How well do first-principles methods describe HfSnS3 (Pnma)?

Volume: expt.: 23.42 Å³/atom (diffraction) | calculated: r2SCAN+rVV10 23.68 Å³/atom; HSE06 25.26 Å³/atom; PET-MAD-S 1.6 (machine-learned potential) 24.8 Å³/atom; r2SCAN 24.71 Å³/atom; PBEsol 22.89 Å³/atom; PET-OMAD-S (machine-learned potential) 22.89 Å³/atom; LDA 22 Å³/atom; MACE-MPA-0 (machine-learned potential) 24.72 Å³/atom; SevenNet-l3i5 (machine-learned potential) 25.17 Å³/atom; HSE06+D3 22.43 Å³/atom; PBE 25.37 Å³/atom
Density: expt.: 5.578 g/cm³ (orthorhombic, calculated from X-ray cell) | calculated: HSE06 5.17 g/cm³; r2SCAN 5.29 g/cm³; HSE06+D3 5.82 g/cm³; PBEsol 5.707 g/cm³; PBE 5.15 g/cm³; r2SCAN+rVV10 5.52 g/cm³; LDA 5.939 g/cm³